{"formula": "Li2TaBiO6", "sg": "R3", "case": "+0.5% biaxial strain in the (0001) plane", "xc": "M06-HF", "computed minimum direct band gap [eV]": 9.596}
{"formula": "Sr2SnO4", "sg": "Cmce", "case": "-2% biaxial strain in the (100) plane", "xc": "DD-RSH-CAM", "computed minimum direct band gap [eV]": 6.699, "observed": "unstrained Sr2SnO4 (Cmce): optical gap 4.6 eV (roughly, at an unstated temperature, by optical absorption)"}
{"formula": "Cs2SiP2", "sg": "Ibam", "case": "on the lattice of Cs2GeP2", "xc": "HSE06 hybrid DFT", "computed minimum direct band gap [eV]": 2.470}
{"formula": "SrCaCdAsSb", "sg": "Cmc2₁, no. 36", "case": "-2% uniaxial strain along [100]", "xc": "HSE06 hybrid DFT", "computed minimum direct band gap [eV]": 1.114, "strain energy per atom [meV/atom]": 2.951, "uniaxial stress (+ tensile, − compressive) [GPa]": -1.595}